Simulation summary

Calculations on AlBN$_2$ [R3m] (-1% biaxial strain in the (0001) plane) with PBEsol yield a computed minimum direct band gap of 3.799 eV. Calculations on Zr$_2$S$_3$Se [P3m1] with LDA (VWN) yield an electron band mass of 0.62 m_0. Calculations on cubic perovskite SrSnO$_3$ with PBE yield a wavenumber of the lowest-lying optical phonon at the Brillouin zone centre (negative if imaginary) of 54.75 cm⁻¹, an average high-frequency dielectric constant of 4.423, a directionally averaged long-wavelength refractive index of 2.103 and a linear birefringence (e-ray index minus o-ray index) of 0.000. With PET-MAD-S 1.6 (machine-learned potential), we obtain for barium calcium titanium oxide (BaCaTi$_2$O$_6$) [P4/mmm] (+4.5% biaxial strain in the (001) plane) a cell volume per atom of 12.9 A^3/atom. With HSE06, we obtain for tungsten molybdenum sulfide (WMoS$_4$) [P$\bar{6}$m2] (+1% biaxial strain in the (0001) plane) a computed E$_g$ of 1.22 eV. Experimentally, unstrained WMoS4 (alloy, P63/mmc) has a band gap of 1.4 eV (photoluminescence at ambient conditions). With PBEsol, we obtain for mercury antimonide (HgSb$_3$) [Pm$\bar{3}$m] a DOS within ~0.2 eV of E$_F$ of 0.674 states/eV per atom. Calculations on CuVAsO$_6$ [Cc] with SevenNet-l3i5 (machine-learned potential) yield a shear modulus (VRH average) of 24.15 GPa and a VRH Young's modulus of 62.96 GPa. Calculations on cubic BAs [F-43m] (-2.4% biaxial strain in the (001) plane, other dimensions held) with PBE yield a ΔE vs. the undeformed cell of 17.82 meV per atom and a mean in-plane stress σ$_∥$ (positive = tensile) of -8.849 GPa. With PET-OMAD-S (machine-learned potential), we obtain for K$_4$PCl [R$\bar{3}$m] a wavenumber of the lowest-lying optical phonon at the Brillouin zone centre (negative if imaginary) of 59.48 cm⁻¹. With PBEsol, we obtain for Li2NiZrS4 [P2/m] a mass per unit volume of 3.676 g cm⁻³, a mean nearest-neighbour (NN) spacing of 2.374 angstrom, an a of 6.197 angstrom, a lattice parameter b of 3.445 angstrom, a unit-cell parameter c of 6.244 angstrom and a conventional-cell β of 98.17 deg. Calculations on SnGeSi$_2$O$_8$ [Cmmm] with PBE yield a cell volume per atom of 9.6 A^3/atom. Calculations on ZrZn2Al [P4/mmm] with revPBE yield a computed E$_g$ of 0.00 eV. Calculations on HfWV2O8 [Cmmm] (spins alternating (110) planes) with LDA yield a net magnetic moment μ of 0.00 μB per atom. Calculations on platinum cadmium silicide (PtCdSi) [F$\bar{4}$3m] with PBEsol yield a ΔE$_f$ of -0.19 eV atom⁻¹. With Stillinger-Weber (force field), we obtain for Hg$_3$STe$_2$ [P3m1] (-0.75% uniaxial strain along [0001]) a ΔE vs. the undeformed cell of 0.287 meV per atom and a uniaxial stress (+ tensile, − compressive) of -0.412 GPa. With PET-OMat-S (machine-learned potential), we obtain for manganese nickel copper antimonide (Mn$_2$NiCuSb$_2$) [R3m] a cell volume per atom of 18.1 A^3/atom. With AM05, we obtain for Sn$_2$Ge$_2$SeTe$_3$ [Cm] (+1.6% uniaxial strain along [001], other dimensions held) a computed E$_g$ of 0.46 eV. Calculations on intermetallic RuPt [P4/mmm] (-0.8% biaxial strain in the (001) plane) with PBEsol (remark: without LO-TO splitting) yield a top zone-centre optical mode of 214 cm⁻¹. With r²SCAN, we obtain for silver chromium manganese oxide (AgCrMnO$_4$) [Cmcm] a net magnetic moment μ of 0.86 μB per atom. Calculations on palladium gallium bismuth sulfide (Pd$_3$GaBiS$_2$) [R$\bar{3}$m] with PBEsol (remark: doubtful: it includes the strain energy of another functional's geometry) yield a ΔE$_f$ of -0.36 eV atom⁻¹. With PBEsol, we obtain for cubic SrTiO$_3$ (-3.6% biaxial strain in the (110) plane) a computed E$_g$ of 1.71 eV. When unstrained SrTiO3 (Pm-3m) is measured, the band gap is 3.2 eV (powder, photoelectrochemical photocurrent spectrum). Calculations on magnesium zinc sulfide (Mg$_6$ZnS$_7$) [R$\bar{3}$m] (-0.75% biaxial strain in the (0001) plane) with PBE yield an electron band mass of 0.41 m_0. Calculations on intermetallic HfZn [Pm$\bar{3}$m] with PBEsol (remark: without LO-TO splitting) yield a top zone-centre optical mode of 169 cm⁻¹. With PET-MAD-S 1.6+D3(BJ) (machine-learned potential), we obtain for indium scandium nitride (InScN$_2$) [R3m] a ΔE$_f$ of -1.03 eV atom⁻¹. With PBE, we obtain for barium cadmium antimonide (Ba$_3$Cd$_2$Sb$_4$) [C2/m] (+2% uniaxial strain along [010]) (remark: doubtful) a maximum distance from Ba to its first-shell neighbors of 3.852 angstrom. Calculations on In$_3$Al$_4$P$_3$As$_4$ [R3m] (+1.6% uniaxial strain along [0001]) with PET-OMat-S (machine-learned potential) yield a ΔE vs. the undeformed cell of 2.224 meV per atom and a uniaxial stress (+ tensile, − compressive) of 1.783 GPa. Calculations on Cd2Hg2S3Se [Cm] with Stillinger-Weber (force field) yield a cell volume per atom of 25.7 A^3/atom. With vdW-DF, we obtain for ZrNbC2 [P4/mmm] a ΔE$_f$ of -0.85 eV atom⁻¹. Calculations on In$_3$P$_2$As [P3m1] (+1% biaxial strain in the (0001) plane) with WC yield a computed E$_g$ of 0.20 eV. With PBE, we obtain for lead magnesium sulfide (PbMg$_3$S$_4$) [R3m] (at 2 GPa) an electron band mass of 0.79 m_0. Calculations on B2AsSb [R3m] with SevenNet-l3i5 (machine-learned potential) yield a cell volume per atom of 15.9 A^3/atom. Calculations on potassium antimonide (K$_3$Sb) [P6$_3$/mmc] with PBEsol (remark: without LO-TO splitting) yield a top zone-centre optical mode of 132 cm⁻¹.